Computed values

Cr3Si-type V3Ge was studied in DFT (PBE) (remark: doubtful), where its density of states within about 0.4 eV of the Fermi energy equals 1.145 states/eV per atom. Within r2SCAN+D3(BJ), the (100) BaLi2GeS4 surface [I-42m, no. 121] (film thickness 6.7 Å) is found to have a calculated smallest valence-to-conduction band gap at the same k-point of 3.144 eV. In the lab, bulk BaLi2GeS4 (I-42m) shows a band gap of 3.66 eV (powder). InBiTaSbO8 [Cm] was studied in DFT (PBEsol) (remark: doubtful), where its me* equals 1.24 m_0. Within PBE0@PBE, Sb incorporated on the In sublattice (site 2 of 2) in InGa2N3 [P3m1, no. 156] (1/6 substitution) is found to have a calculated largest energy gap near the Fermi level of 1.964 eV and a calculated HOMO-LUMO gap of 1.964 eV.